AlGaPAs (Pmc21) by GGA-PBEsol (remark: doubtful) → mean electronic relative permittivity 10.27, long-wavelength refractive index (mean over directions) 3.204
Sc2AsPO8 (I-4m2, no. 119) by GGA-PBEsol → mean electronic relative permittivity 4.022, long-wavelength refractive index (mean over directions) 2.006, birefringence (extraordinary less ordinary index) 0.157
chromium oxide CrO3 (Ama2, no. 40) by PBE+D3(BJ) → mean electronic relative permittivity 4.175, long-wavelength refractive index (mean over directions) 2.043 [experiment: CrO3 (Ama2): refractive index 1.722 (film, at 248 nm)]
strontium scandium vanadium oxide Sr2ScVO6 (I4/m, no. 87) by GGA-PBEsol → mean electronic relative permittivity 6.548
scandium indium aluminum nitride ScIn2Al3N6 (Cm, no. 8) by GGA-PBE → mean electronic relative permittivity 5.984, long-wavelength refractive index (mean over directions) 2.446
cubic AlF3 by GGA-PBEsol → mean electronic relative permittivity 1.915, long-wavelength refractive index (mean over directions) 1.384, birefringence (extraordinary less ordinary index) 0.000 [experiment: AlF3 (triclinic): refractive index 1.38 (at 589 nm)]
K2AuAs (Cmcm) by GGA-PBEsol (remark: doubtful) → mean electronic relative permittivity 7.613, long-wavelength refractive index (mean over directions) 2.759
ordered Cs0.75Rb0.25H (Pm-3m, no. 221) by r²SCAN → mean electronic relative permittivity 2.811, long-wavelength refractive index (mean over directions) 1.677, birefringence (extraordinary less ordinary index) 0.000
gallium aluminum indium oxide Ga2AlInO6 (R3, no. 146) by GGA-PBE → mean electronic relative permittivity 4.309, long-wavelength refractive index (mean over directions) 2.076, birefringence (extraordinary less ordinary index) -0.053
GeSiN2O (Cc) by GGA-PBEsol → mean electronic relative permittivity 3.712
LaScBiAlO6 (R3) by GGA-PBE → mean electronic relative permittivity 5.185, long-wavelength refractive index (mean over directions) 2.277, birefringence (extraordinary less ordinary index) -0.299
Cd3F2BrCl3 (Fmm2, no. 42) by GGA-PBEsol → mean electronic relative permittivity 3.036
zinc tin oxide ZnSnO3 (C2/m, no. 12) by DFT-LDA (remark: doubtful) → mean electronic relative permittivity 4.704
HfGeZrTiO8 (P2, no. 3) by GGA-PBE → mean electronic relative permittivity 4.820, long-wavelength refractive index (mean over directions) 2.195
strontium cadmium fluoride Sr3CdF8 (Pm-3m, no. 221) by GGA-PBEsol → mean electronic relative permittivity 2.410, long-wavelength refractive index (mean over directions) 1.553, birefringence (extraordinary less ordinary index) 0.000
ordered ZnSe0.75S0.25 (P-43m, no. 215) by GGA-PBEsol → mean electronic relative permittivity 7.077, long-wavelength refractive index (mean over directions) 2.660, birefringence (extraordinary less ordinary index) 0.000
scandium tantalum oxide ScTaO4 (I-4m2, no. 119) by GGA-PBEsol → mean electronic relative permittivity 4.803, long-wavelength refractive index (mean over directions) 2.192
scrutinyite-type SnO2 by GGA-PBEsol (remark: doubtful) → mean electronic relative permittivity 4.814, long-wavelength refractive index (mean over directions) 2.194 [experiment: SnO2 (rutile, P42/mnm): electronic permittivity 3.9, refractive index 1.9968 (tetragonal)]
rhombohedral LaAlO3 (R-3c) by GGA-PBEsol → mean electronic relative permittivity 4.755 [experiment: electronic permittivity 4.51 (perovskite, single crystal, FTIR reflectivity with factorized TO-LO fit)]
SnGe2Si3N8 (Pm, no. 6) by DFT-LDA → mean electronic relative permittivity 4.925
ordered SnS1.5Se0.5 (P1, no. 1) by GGA-PBEsol → mean electronic relative permittivity 6.442, long-wavelength refractive index (mean over directions) 2.538
YScIn2N4 (Pmm2) by GGA-PBE → mean electronic relative permittivity 9.486, long-wavelength refractive index (mean over directions) 3.080
ZnCdC2O6 (R-3, no. 148) by GGA-PBE → mean electronic relative permittivity 3.378, long-wavelength refractive index (mean over directions) 1.838, birefringence (extraordinary less ordinary index) -0.254
Mg6TeSeO12 (R-3, no. 148) by GGA-PBEsol → mean electronic relative permittivity 3.409, long-wavelength refractive index (mean over directions) 1.846, birefringence (extraordinary less ordinary index) -0.011
Ti2SiGeO8 (Immm) by r²SCAN → mean electronic relative permittivity 5.263, long-wavelength refractive index (mean over directions) 2.294
rubidium platinum sulfide Rb2Pt3S4 (Fmmm, no. 69) by GGA-PBEsol → mean electronic relative permittivity 6.436, long-wavelength refractive index (mean over directions) 2.537
ScIn3O6 (R3) by GGA-PBEsol → mean electronic relative permittivity 4.833, long-wavelength refractive index (mean over directions) 2.198, birefringence (extraordinary less ordinary index) -0.069
Ge2SiN4 (R3m, no. 160) by GGA-PBE → mean electronic relative permittivity 6.431
ordered Si2.5Ge0.5N4 (R-3m, no. 166) by GGA-PBE → mean electronic relative permittivity 5.558
Al3InAsSb3 (R3m) by GGA-PBEsol (remark: doubtful) → mean electronic relative permittivity 12.86, long-wavelength refractive index (mean over directions) 3.586
ordered Mg0.5Zn0.5Te (Cm, no. 8) by GGA-PBEsol (remark: doubtful) → mean electronic relative permittivity 7.301, long-wavelength refractive index (mean over directions) 2.702
Ba3CaF4Cl4 (I4mm) by GGA-PBE → mean electronic relative permittivity 2.915, long-wavelength refractive index (mean over directions) 1.707, birefringence (extraordinary less ordinary index) -0.024